First-principles data

## ordered Sn0.1Si0.5Ge0.4 (No. 44)
GGA-PBEsol results
formation energy: 0.06 eV/atom

## Ca2Pd (I4/mmm)
r2SCAN meta-GGA results
remark: doubtful
mean density of states in a window of roughly ±0.2 eV centred on E_F: 0.536 states/eV per atom

## Au1 La1 Se2 (No. 12), -3% biaxial strain in the (001) plane
r²SCAN+D3(BJ) results
remark: doubtful
static dielectric constant ε_0: 14.7

## Al1 Ba2 Cu1 (No. 160)
HSE06 hybrid DFT results
mean density of states in a window of roughly ±0.2 eV centred on E_F: 0.587 states/eV per atom
Fermi velocity averaged over the Fermi surface: 3.084 10⁵ m/s

## Al2 Rh1 Ru1 (No. 225), on the lattice of RhCoAl2
r2SCAN meta-GGA results
frequency of the lowest Γ-point optical mode (negative values denote imaginary frequencies): 255.4 cm^-1

## Ag1 Au2 Cu1 In2 (No. 115)
HSE06 hybrid DFT results
formation energy: -0.05 eV/atom

## Pd1 Ti1 Zr1 (No. 129), -0.8% biaxial strain in the (001) plane
PBEsol+DMFT results
maximum long-time d-shell magnetic moment in the paramagnetic phase: 0.141 μB
instantaneous d-shell moment (maximum over sites): 1.664 μB
quasiparticle mass renormalisation: 1.081

## ordered ZnS0.75Se0.25 (No. 31)
DFT-LDA results
remark: doubtful: it includes the strain energy of another functional's geometry
formation energy: -0.87 eV/atom

## F6 In1 Rh1 (No. 148)
RPA@r²SCAN results
formation energy: -2.14 eV/atom

## Li3Zr3PdPt2Ga3 (Imm2)
MS-B86bl results
remark: doubtful
m_h* (harmonic average over directions): 0.796 m₀

## Ba2 Cd1 O3 (No. 164)
DD-RSH-CAM results
calculated band gap: 3.97 eV

## Al1 Br1 Cu1 Ga1 S3 (No. 8)
r2SCAN meta-GGA results
calculated band gap: 1.52 eV

## lithium aluminum selenide (No. 115)
rVV10 results
K_0: 25 GPa

## Hf2 Li1 N3 (No. 164)
r2SCAN meta-GGA results
calculated minimum direct band gap: 3.115 eV

## CsPSSe2 (Immm), +0.8% uniaxial strain along [100]
GGA-PBEsol results
calculated minimum direct band gap: 1.189 eV

## Cd5 Mg1 O7 Zn1 (No. 8)
r2SCAN meta-GGA results
formation energy: -1.46 eV/atom

## Hf2 P3 Si1 (No. 115)
DFT-LDA results
mean density of states in a window of roughly ±0.2 eV centred on E_F: 0.259 states/eV per atom

## CaSnS3 (Pnma)
r2SCAN meta-GGA results
formation energy: -1.20 eV/atom

## iridium dioxide (No. 136), +3% uniaxial strain along [001], other dimensions held
HSEsol+SOC results
mean density of states in a window of roughly ±0.2 eV centred on E_F: 0.261 states/eV per atom

## ordered Mg0.75Zn0.25O (No. 44), at 8 GPa
PET-OMat-S (machine-learned potential) results
average κ_L at 300 K: 28.42 W/m-K
orientation-averaged phonon thermal conductivity at 300 K for isotopically pure material: 29.70 W/m-K

## Cu1 Pt1 Ru1 Ti1 (No. 47)
HSE06 hybrid DFT results
mean density of states in a window of roughly ±0.2 eV centred on E_F: 0.612 states/eV per atom
Fermi velocity averaged over the Fermi surface: 3.671 10⁵ m/s

## Ag1 Te1 Tl1 (No. 63)
GGA-PBEsol results
formation energy: -0.16 eV/atom
measured: Ag1 Te1 Tl1 (Pnma): formation enthalpy -62.8 kJ/mol (298 K, EMF)

## Ba4 C2 Cu1 Li1 O10 (No. 121), +0.75% uniaxial strain along [100]
M06-2X results
calculated band gap: 6.14 eV

## moganite (SiO2) (C2/c), +1.5% biaxial strain in the (100) plane
r2SCAN meta-GGA results
frequency of the lowest Γ-point optical mode (negative values denote imaginary frequencies): 57.29 cm^-1
average ε_∞: 2.337
n_avg (long-wavelength limit, mean over directions): 1.529
measured: unstrained SiO2 (phase not stated): electronic permittivity 2.3 (from n squared); unstrained SiO2 (quartz, P3121): refractive index 1.55 (visible range)

## Al7 Cu1 (No. 69)
r2SCAN meta-GGA results
density: 3.416 g cm⁻³
mean nearest-neighbour distance: 2.746 angstrom
cell length a: 5.624 angstrom
lattice parameter b: 7.825 angstrom
c-axis length: 11.15 angstrom
Cu-site bond length averaged over the 12 nearest neighbours: 2.774 angstrom

## Ir1 P1 S1 (No. 198), +2.4% uniaxial strain along [001]
r2SCAN meta-GGA results
remark: without LO-TO splitting
highest-frequency Γ mode without LO–TO splitting: 468 cm^-1

## As1 Cu1 Li2 (No. 216)
GGA-PBEsol results
mean atomic volume: 12.9 Å³ per atom

## Au1 Li1 Mo1 Se4 (No. 82)
GGA-PBEsol results
calculated band gap: 0.00 eV

## AgZrZn2 (Amm2), on the lattice of MgZrZn2
r2SCAN meta-GGA results
mean density of states in a window of roughly ±0.2 eV centred on E_F: 0.635 states/eV per atom
Fermi velocity averaged over the Fermi surface: 3.599 10⁵ m/s
direction-averaged ω_p: 3.726 eV
direction-averaged ρλ: 15.54 10⁻¹⁶ Ω m²

## Hg1 Mg3 S3 Se1 (No. 160)
HSE06 hybrid DFT results
density: 3.821 g cm⁻³
mean nearest-neighbour distance: 2.473 angstrom
cell length a: 4.108 angstrom
c-axis length: 40.02 angstrom
Mg-site bond length averaged over the 4 nearest neighbours: 2.492 angstrom

## Ag4 Ba1 Ge2 Si2 Sr1 (No. 38)
HSE12s results
mean atomic volume: 21.9 Å³ per atom

## Cd2SiS4 (I-42m), +3% uniaxial strain along [100], other dimensions held
r2SCAN meta-GGA results
strain energy: 3.654 meV/atom
uniaxial stress σ (positive in tension): 1.567 GPa